According to DFT (PBEsol), Lu3ScO6 [R-3, no. 148] has a theoretical E_g^dir of 4.15 eV.

According to hybrid DFT (HSE06), Nd2(O2)3 [R-3c, no. 167] (remark: 4f levels left out) has a theoretical E_g^dir of 5.75 eV.

At the r²SCANh level, LaTiO3Cl [C2/m] shows a theoretical E_g^dir of 4.72 eV, a mass per unit volume of 4.54 g cm⁻³ and an energy relative to the most stable decomposition products of 17 meV atom⁻¹.

According to hybrid DFT (HSE06), K2NaTlF6 [Fm-3m, no. 225] has a theoretical E_g^dir of 5.72 eV, a mass per unit volume of 4.14 g cm⁻³ and an energy relative to the most stable decomposition products of 21 meV atom⁻¹.

According to hybrid DFT (HSE06), NaBe2F5 [C2, no. 5] has a theoretical E_g^dir of 9.25 eV.

At the hybrid DFT (HSE06) level, La4BiO4Cl [Cmmm, no. 65] shows a theoretical E_g^dir of 2.63 eV.

At the hybrid DFT (HSE06) level, Rb2O [Pnma, no. 62] shows a theoretical E_g^dir of 3.39 eV.

At the hybrid DFT (HSE06) level, NaBiW2O8 [I-4, no. 82] shows a theoretical E_g^dir of 4.82 eV, a mass per unit volume of 7.53 g cm⁻³ and an energy relative to the most stable decomposition products of 1 meV atom⁻¹. In experiments on NaBiW2O8 (alloy, I41/a), the band gap is 3.6 eV (10 K, optical transmission).

According to DFT (PBE), MgCr2Te4 [Fd-3m, no. 227] has a theoretical E_g^dir of 0.50 eV.

At the r²SCAN+U level, Na2Fe2MoO5 [P-1, no. 2] shows a theoretical E_g^dir of 1.14 eV.

At the DFT (r2SCAN) level, Zr3N3TeF [Cmcm, no. 63] shows a theoretical E_g^dir of 1.34 eV.

According to hybrid DFT (HSE06), MgPdBr6 [Pnn2, no. 34] has a theoretical E_g^dir of 1.80 eV.

At the hybrid DFT (HSE06) level, LiHF2 [R-3m, no. 166] shows a theoretical E_g^dir of 10.58 eV, a mass per unit volume of 2.24 g cm⁻³ and an energy relative to the most stable decomposition products of -21 meV atom⁻¹. Experimentally, it has a density of 2.22 g/cm³.

At the hybrid DFT (HSE06) level, double perovskite NaLaMgWO6 [C2/m, no. 12] shows a theoretical E_g^dir of 4.75 eV, a mass per unit volume of 6.46 g cm⁻³ and an energy relative to the most stable decomposition products of -7 meV atom⁻¹.

At the hybrid DFT (HSE06) level, Li3YI6 [C2, no. 5] shows a theoretical E_g^dir of 4.11 eV.

At the DFT (r2SCAN) level, CsTaTeO6 [Imma] shows a theoretical E_g^dir of 3.47 eV.